At the hybrid DFT (HSE06) level, Li2BiNbO6 (R3, no. 146) shows a computed Eg (direct) of 2.806 eV.
According to rSCAN, WRu2Co (P4/mmm, no. 123) (at the lattice parameters of TaRu2Co) has a mean density of states in a window of roughly ±0.2 eV centred on EF of 0.743 states/eV per atom, a mean Fermi velocity ⟨vF⟩ of 4.392 10⁵ m/s, a spin polarization near the Fermi level of -24.97 % and a largest atomic spin magnetic moment of 0.749 μ_B.
As measured, SrZn13 (Fm-3c) has a volume of 16.37 Å³/atom (diffraction). According to MACE-MPA-0 (machine-learned potential), SrZn13 (Fm-3c, no. 226) has a V/N of 16.6 Å³ per atom.
At the HSE06@PBE level, InGaAl2N4 (P-42m) (+2% uniaxial strain along [100]) shows a computed Eg (direct) of 2.840 eV.
According to DFT-LDA, Co4Ni3Cu (Pmmm, no. 47) has a ΔEf of 0.07 eV per atom.
According to PET-OMAD-S (machine-learned potential), Ta4GeC3 (P-43m, no. 215) has a V/N of 15.9 Å³ per atom.
At the LDA (VWN) level, an ultrathin sheet of VTe2 shows a largest atomic spin magnetic moment of 0.841 μ_B.
According to DFT (PBE), CdSb (Pbca, no. 61) (+1% (001) biaxial strain) has a strain energy per atom of 1.296 meV per atom and a mean biaxial stress (tension positive) of 0.680 GPa.
At the DFT (PBEsol) level, CdZnSn2O6 (R3, no. 146) shows a bulk modulus K of 148 GPa.
According to PBE+D3(BJ), Sn2GeSi (P-4m2, no. 115) (+1% (001) biaxial strain) has a V/N of 28.5 Å³ per atom.
At the SevenNet-l3i5 (machine-learned potential) level, NbRu3O8 (Cmmm) (-1% biaxial strain in the (100) plane) shows a V/N of 11.0 Å³ per atom.
At the DFT (PBEsol) level, Cr3FeO6 (R3, no. 146) ((0001)-plane biaxial strain: -3%, cell clamped out of plane) shows a largest atomic spin magnetic moment of 3.911 μ_B.
According to revPBE, cubic perovskite AlBiO3 (Pm-3m, no. 221) has a shear modulus (VRH average) of 109.6 GPa, a VRH Young's modulus of 272.9 GPa, an elastic stiffness c11 of 291.9 GPa, an elastic stiffness c12 of 121.9 GPa and an elastic stiffness c44 of 129.9 GPa.
At the MACE-MPA-0 (machine-learned potential) level, Al4Te2SeS (Pm, no. 6) shows a lowest zone-center optical phonon frequency (negative if imaginary) of 33.14 cm-1.
According to DFT (PBEsol), Cu3Au-type Nb3Si has a mean Fermi velocity ⟨vF⟩ of 3.004 10⁵ m/s.
At the vdW-DF-cx level, MgZn4S3Se2 (R3m) shows a lowest zone-center optical phonon frequency (negative if imaginary) of 25.97 cm-1.